Calculated properties

- LiZrPt2 (space group Fm-3m), at 2 GPa: r²SCAN+rVV10 theoretical band-gap energy 0.00 eV
- Mo3ReS4Se4 (space group #156), (0001) biaxial strain, ε∥ = -2.25%, ε⊥ = 0: vdW-DF2 theoretical band-gap energy 0.00 eV
- Cs2InBiF6 (space group Fm-3m): PBE0 theoretical band-gap energy 2.94 eV
- ordered Ni2Ge0.5Si0.5 (space group #166): PBE theoretical band-gap energy 0.00 eV
- RbGa3 (space group #119), biaxially strained by +1.2% in the (100) plane: HSE06@PBE (remark: doubtful: the step to a band edge, which was taken from another method's bands, may not hold here) theoretical band-gap energy 0.37 eV
- Mo2Se3Te (space group P3m1), -1.5% uniaxial strain along [0001]: LDA theoretical band-gap energy 0.41 eV; vs observed: Mo2Se3Te (alloy, P63/mmc): optical gap = 1.42 eV (1 layer, photoluminescence peak)
- tetragonal GeO2: GW (G0W0 from PBE) theoretical band-gap energy 3.29 eV; vs observed: band gap = 4.68 eV (rutile)
- GeBi3SbTe7 (space group #156), biaxially strained by +1.5% in the (0001) plane: rev-vdW-DF2 theoretical band-gap energy 0.25 eV
- Sn3N4 (space group #159): HSE06 theoretical band-gap energy 1.55 eV; vs observed: Sn3N4 (γ, spinel, Fd-3m): band gap = 1.55 eV
- PbZnS2 (space group #156): mBJ theoretical band-gap energy 1.52 eV
- AuInSSe (space group R3m), at 6 GPa: r²SCAN+D4 theoretical band-gap energy 0.00 eV
- CsKPtF6 (space group F-43m): B3LYP theoretical band-gap energy 5.11 eV
- YInAl2O6 (space group #164): HSE06 theoretical band-gap energy 4.31 eV
- In7P4As3 (space group #8): PBE0@PBE theoretical band-gap energy 1.47 eV
- K4CuCrS4 (space group I222): PBEsol theoretical band-gap energy 0.00 eV
- ordered Ta0.5Nb0.5MoAl6 (space group #47), -1.2% [100] uniaxial strain: PBEsol theoretical band-gap energy 0.00 eV